First-principles data

[BLYP+D3] ordered Mg0.75Zn0.25S (Cmmm): mean electron effective mass = 0.26 electron masses
[PBE0@PBE] wurtzite BeO (P63mc), (10-10) surface, 4.7 Å film: calculated smallest direct gap = 7.769 eV [measured: bulk BeO (wurtzite, P63mc): band gap = 10.6 eV]